First-principles data

* Cu$_{2}$SnS$_{3}$ (space group #9), I on the S site (I$_{\mathrm{S}}$) (site 3 of 3), 1 in 18: DFT-HSE06 (remark: doubtful: a hybrid seldom loses a moment, so this one has probably kept a false state from its start) calculated widest gap near the Fermi level 0.512 eV, calculated gap between filled and empty levels 0.000 eV, net spin moment of the cell 0.000 μB, largest spin moment on one atom 0.000 μB
* Hf$_{2}$Ni$_{9}$As (space group #123), Bi on the As site (Bi$_{\mathrm{As}}$), 1 in 4: DFT-r2SCAN density of states within about 0.4 eV of the Fermi level 0.427 states/eV per atom
* Zr$_{3}$TiV$_{6}$Ir$_{2}$ (space group #160): PET-MAD-S 1.6 (machine-learned potential) bulk modulus 145 GPa
* LaAuAsH (space group P3m1): DFT-PBEsol volume 18.1 Å³ per atom
* Sr$_{5}$Nb$_{4}$O$_{15}$ (space group #164): DFT-r2SCAN volume 13.4 Å³ per atom; vs expt.: Sr5Nb4O15 (P-3c1): volume = 13.30 Å³/atom (293 K, diffraction)
* ZrSn$_{4}$S$_{4}$Se$_{6}$ (space group #156): HSE06+D3(BJ) calculated widest gap near the Fermi level 1.163 eV, calculated gap between filled and empty levels 1.163 eV
* BaPtPdAl2 (space group Cmme): DFT-HSE06 calculated band gap 0.00 eV
* MoNi$_{5}$ (space group #65): PET-OMat-S (machine-learned potential) volume 11.5 Å³ per atom